First-principles data

Within r2SCAN+rVV10, CsAg3Te2(110) (space group C2/m) is found to have a γ_surf of 0.41 J/m².
Within r²SCAN, Zr5GeSb3 (space group P63/mcm) is found to have an E_form of -0.89 eV atom⁻¹.
Within r2SCAN+U, Fe2O(SO4)2(10-1) (space group C2/m) is found to have a γ_surf of 0.45 J/m².
CuGa2AsTe2 (space group I-4m2) (temperature: 300, mass of: As, mass: 127.6) was studied in Boltzmann equation in r2SCAN+rVV10, with As's mass set to 127.6, where its κ_l,avg (300 K, BTE, r2SCAN, mass of one element modified) equals 16.54 W m⁻¹ K⁻¹, its r2SCAN Boltzmann-transport lattice thermal conductivity κ_l along the best-conducting direction at 300 K after mass substitution on one element equals 18.71 W m⁻¹ K⁻¹, its smallest principal component of the lattice thermal conductivity tensor at 300 K from the Boltzmann transport equation with r²SCAN and a modified mass for one element equals 12.21 W m⁻¹ K⁻¹, its κ_L,max/κ_L,min at 300 K (r²SCAN, BTE, mass of one element modified) equals 1.53, its orientationally averaged lattice thermal conductivity κ_l at 300 K with monoisotopic elements and mass substitution on one species (Peierls–Boltzmann equation, r2SCAN) equals 16.94 W m⁻¹ K⁻¹ and its mean relative phonon linewidth at 300 K (BTE, r2SCAN, one element's mass changed) equals 0.79 %.
Ga2V4O11 (space group P-1) was studied in derived from displacements and Berry phases for the dielectric response (r2SCAN+U), where its frequency of the softest polar mode equals 122 cm^-1.
Within r2SCAN, with independent particles, Mg2Ag6Sb (space group P42/mnm) is found to have a k (film, λ = 365 nm) of 2.97 and a film n at 365 nm of 1.28.
La2GeH2 (space group I4/mmm) was studied in HSE06, where its theoretical electronic band gap equals 0.00 eV.
Within r²SCAN, GaAl3N4 (space group Pm) is found to have a m_e* of 0.30 m_0.
Within HSE06 with spin-orbit coupling where it matters, at 300 K, RhAsS (space group P213) is found to have a m*_DOS,h (HSE06) of 1.41 m_0.
Within r²SCAN, the (210) surface of FeSi-type RuSi (space group P213) is found to have a γ_surf of 2.46 J/m².
Within r2SCAN+U, the (211) surface of ZnCo2O4 (space group Fd-3m) (no spin) (remark: may be polar) is found to have a γ_surf of 2.48 J/m².
beta-NaFeO2-type LiInSe2 was studied in HSE06, where its theoretical minimum direct band gap equals 2.65 eV. When it is measured, the band gap is 2.83 eV (298 K).
γ-GaSe (space group R3m) was studied in HSE06+D3, where its theoretical minimum direct band gap equals 1.81 eV, its density equals 5.21 g/cm3 and its decomposition energy ΔE_d (compound minus competing phases) equals -85 meV per atom. In experiments on it, the band gap is 2.1 eV (Photoluminescence). In experiments on GaSe (hexagonal (lamellar)), the density is 5.01 g/cm³.
Within r²SCAN, Li5Ba3Ag2 (space group P4/mbm) is found to have a density of 3.50 g/cm3 and a cohesive energy of 2.07 eV atom⁻¹.
ilmenite-type MgSnO3 (space group R-3) (gap: HSE06, wavelength: 589, thickness: 500) was studied in an independent-particle absorption spectrum (r2SCAN, shifted to HSE06's gap), where its theoretical energy of the absorption threshold above the fundamental gap equals 0.22 eV, its index of refraction n for 589 nm light equals 1.87 and its Δn at 589 nm equals 0.042.
Within Boltzmann equation in the hybrid HSE06, Ba6ZrO8 (space group Fm-3m) is found to have a relative coherence contribution to the lattice thermal conductivity at 300 K (BTE, HSE06) of 24.28 %, a κ_L anisotropy (max/min) at 300 K from the HSE06 phonon BTE of 1.00, a smallest principal value of the HSE06 BTE lattice thermal conductivity tensor at 300 K of 1.67 W m⁻¹ K⁻¹, a mode-averaged phonon linewidth normalized by frequency at 300 K with the HSE06 hybrid functional of 6.7 % and an orientation-averaged phonon thermal conductivity at 300 K calculated with the HSE06 hybrid functional of 1.67 W m⁻¹ K⁻¹.
Within HSE06, Tb2Ti2O5S2 (space group I4/mmm) (remark: 4f levels left out) is found to have a theoretical electronic band gap of 1.92 eV.
Within Boltzmann equation in r2SCAN+U, alpha-Cu3V2O8 (remark: without scattering by spins) is found to have a κ_L,max/κ_L,min at 300 K from the r²SCAN+U phonon BTE of 2.65, a lowest directional κ_L at 300 K (r2SCAN+U, phonon BTE) of 1.43 W m⁻¹ K⁻¹, a directionally averaged κ_L at 300 K (BTE, r2SCAN+U) of 2.61 W m⁻¹ K⁻¹ and a mean phonon thermal conductivity κ_ph at 300 K and 50 nm grain size calculated using r2SCAN with a Hubbard U correction of 2.1 W m⁻¹ K⁻¹.
BaTe3O8 (space group C2/c) (temperature: 300, mass of: Ba, mass: 87.6) was studied in Boltzmann equation in r2SCAN, with Ba's mass set to 87.6, where its wave-like tunneling fraction of the lattice thermal conductivity at 300 K from the Boltzmann transport equation in r2SCAN with the mass of one element altered equals 8.28 %, its four-phonon contribution to the total scattering rate of heat-carrying phonons at 300 K with one element's mass modified (BTE, r2SCAN) equals 5.9 %, its phonon MFP at 50% κ_L accumulation at 300 K from the r2SCAN BTE with the atomic mass of one element modified equals 30.1 nm, its κ_ph,a (300 K, r2SCAN BTE, modified mass for one atomic species) equals 2.94 W m⁻¹ K⁻¹, its κ_l,b (300 K, BTE, r2SCAN, mass substitution on one element) equals 2.22 W m⁻¹ K⁻¹ and its c-axis lattice thermal conductivity at 300 K from the Boltzmann transport equation in r2SCAN with the atomic mass of one element altered equals 4.79 W m⁻¹ K⁻¹.
Within r2SCAN's bands fitted to HSE06's (with spin-orbit coupling), chalcopyrite ZnGeP2 is found to have a band-gap energy of the bands employed, from HSE06 with spin-orbit coupling (SOC) of 1.86 eV.
Within r²SCAN, LaSc2O4 (space group Cmcm) is found to have a width of the transparency window above the lowest plasmon of 0.38 eV, a photon-energy span of the hyperbolic band of 0.37 eV, a chroma √(a*² + b*²) of 23, a lightness in CIE L*a*b* colour space of 33, an a* of 22 and a b* of 1.
Within r²SCAN, Heusler ScPt2Al is found to have an E_form of -1.19 eV atom⁻¹.
Within r2SCAN+rVV10, ZnO (space group F-43m) is found to have a max. k_t² of 5.5 %, a piezoelectric charge coefficient d_33 along the direction of its maximum of 8.19 pC/N, a largest e_33 over all crystal orientations of 1.06 C/m², a maximum effective transverse piezoelectric coefficient e31,f of 1.02 C/m², a g_33,max of 87.6 mV m/N and a maximum piezoelectric energy-harvesting FOM (e31,f)²/(ε_0ε_r) of 12.3 GPa.
Within r2SCANh, SrCa3La2Sb2O12 (space group P1) is found to have a static ε_r of 16.8.
Within HSE06, Y6NiSi2S14 (space group P3) is found to have a theoretical electronic band gap of 2.90 eV.
Within HSE06, SrCuTeF (space group P4/nmm) is found to have a theoretical minimum direct band gap of 2.61 eV, a density of 5.89 g/cm3 and a decomposition energy ΔE_d (compound minus competing phases) of -15 meV per atom.
HgMoO4 (space group P2/c) (temperature: 300) was studied in r²SCAN, where its κ_L along the highest-κ direction at 300 K (r2SCAN, BTE) equals 2.85 W m⁻¹ K⁻¹, its direction-averaged phonon thermal conductivity of the isotopically pure crystal at 300 K from the Boltzmann transport equation with r2SCAN equals 1.89 W m⁻¹ K⁻¹, its 4ph scattering rate Γ_4ph normalised by the total rate for heat-carrying modes at 300 K (BTE with r2SCAN force constants) equals 12.7 %, its thermal-conductivity-weighted median phonon mean free path at 300 K from r2SCAN BTE calculations equals 2.7 nm, its lattice thermal conductivity κ_a at 300 K from r2SCAN BTE calculations equals 1.83 W m⁻¹ K⁻¹ and its κ_L along b at 300 K (r2SCAN, phonon BTE) equals 0.98 W m⁻¹ K⁻¹.
Within r²SCAN, MgCr4S8 (space group F-43m) is found to have a bulk elastic modulus of 65 GPa.
TiCuAl2 (space group P4/mmm) was studied in r²SCAN, where its shear elastic modulus equals 83 GPa and its modulus of elasticity equals 205 GPa.
Within r²SCAN, Mg3CuGa3(010) (space group C2/m) is found to have an electron work function of 4.13 eV.
K2NaGaP2 (space group Ibam) was studied in HSE06, where its theoretical minimum direct band gap equals 2.12 eV, its density equals 2.52 g/cm3 and its decomposition energy ΔE_d (compound minus competing phases) equals -46 meV per atom. Measurements on it find a density of 2.521 g/cm³ (orthorhombic, X-ray density).
Within G₀W₀@r2SCAN (with r2SCAN's spin-orbit coupling added), NaBiS2 (space group R-3m) is found to have a minimum vertical band gap from one-shot GW with spin-orbit coupling of 1.80 eV and a theoretical difference between the direct and fundamental band gaps (G0W0+SOC) of 0.09 eV.